Calculations on Ag₈Ge [I4/mmm] with r²SCAN+rVV10+SOC yield a volume of 16.9 Å³ per atom.
With r2SCAN meta-GGA, we obtain for Co₂Si₂W [I4/mmm] a volume of 12.1 Å³ per atom.
With BEEF-vdW, we obtain for AuLa [P6₃/mmc] a volume of 31.5 Å³ per atom.
With LDA+SOC, we obtain for PSbTi₂ [P6₃/mmc] (-1% uniaxial strain along [11-20]) a volume of 17.0 Å³ per atom.
With r2SCAN meta-GGA, we obtain for Ge₃Ta₅Ti [R3] (+1.6% biaxial strain in the (0001) plane) a volume of 18.2 Å³ per atom.
With HSE06 hybrid DFT, we obtain for AuLiO₄Sr₂ [P4/mmm] a volume of 13.9 Å³ per atom.
Calculations on Sc2Rh4ZnSn [R-3m] with HSEsol yield a volume of 15.1 Å³ per atom.
Calculations on CoNi₃Pt₄ [I4/mmm] with PET-OMat-S (machine-learned potential) yield a volume of 13.4 Å³ per atom.
In the lab, MoO4Sr (I41/a) shows a volume of 14.71 Å³/atom (diffraction). Calculations on MoO₄Sr [I4/mcm] with r2SCAN meta-GGA yield a volume of 14.6 Å³ per atom.
With MS0, we obtain for In₃O [P6₃22] a volume of 20.6 Å³ per atom.
Calculations on LaNiAl [P-6m2] with MS-PBEl yield a volume of 21.8 Å³ per atom.
With vdW-DF3-opt2, we obtain for Ir₃PdSc₂Si₄ [P-4m2] a volume of 15.9 Å³ per atom.
Calculations on FePd₂Ru [P3m1] with SevenNet-l3i5 (machine-learned potential) yield a volume of 14.8 Å³ per atom.
Calculations on Al₉NiRu₂Ti₄ [P4mm] with DFT (PBEsol) yield a volume of 14.6 Å³ per atom.
Calculations on MgPb₃Se₅Sn [R-3m] (R-3m order with 0% unlike pairs) with r2SCAN meta-GGA yield a volume of 27.2 Å³ per atom.
With r²SCAN+rVV10, we obtain for Li₆Si [R-3m] a volume of 16.6 Å³ per atom.
With PET-OMAD-S (machine-learned potential), we obtain for Ag₂Si₂Y [I4/mmm] a volume of 17.8 Å³ per atom.
With optB88-vdW, we obtain for SSeSn₃Te [C2/m] (C2 order with 57% unlike pairs) (remark: doubtful: the cell's symmetry or starting geometry may have kept it from a lower structure) a volume of 29.7 Å³ per atom.
Calculations on MoS₄W [P-6m2] with rev-vdW-DF2 yield a volume of 17.9 Å³ per atom.
With DFT (PBEsol), we obtain for CaIn₂O₆Si [Cc] (at 4 GPa) a volume of 12.5 Å³ per atom.
With r2SCAN meta-GGA, we obtain for Ba₂GaIn₃Pt₄ [P-4m2] a volume of 23.9 Å³ per atom.
Calculations on MoSi₄Ti₃ [Pmmm] (+3% biaxial strain in the (001) plane) with PET-MAD-S 1.6 (machine-learned potential) yield a volume of 14.9 Å³ per atom.
With r2SCAN meta-GGA, we obtain for Co₂Nb₃Si₄W [C2] a volume of 13.7 Å³ per atom.
With HSE06 hybrid DFT, we obtain for K₆OSe₂ [P-3m1] a volume of 29.1 Å³ per atom.
Calculations on Co₇Ta [Fm-3m] with PET-OMat-S (machine-learned potential) yield a volume of 11.6 Å³ per atom.
Calculations on Co₂PtSi₃Ti₃ [Cm] with r2SCAN meta-GGA yield a volume of 14.7 Å³ per atom.
Calculations on La3Cu2Li4 [C2/m] with r2SCAN meta-GGA yield a volume of 24.9 Å³ per atom.
With r2SCAN meta-GGA, we obtain for AuRhSb₂Ta₁₂ [Pmm2] (+1.6% biaxial strain in the (001) plane) a volume of 18.3 Å³ per atom.
Calculations on CuS₄W [P2/c] with r2SCAN meta-GGA yield a volume of 18.4 Å³ per atom.
Calculations on HgCd2S2Te [P3m1] with Stillinger-Weber (force field) yield a volume of 27.6 Å³ per atom.
Calculations on MnZnZr₂ [P4/mmm] (at 2.5 GPa) with mBEEF yield a volume of 16.8 Å³ per atom.
With MACE-MPA-0 (machine-learned potential), we obtain for CoCu4 [P42/m] a volume of 11.8 Å³ per atom.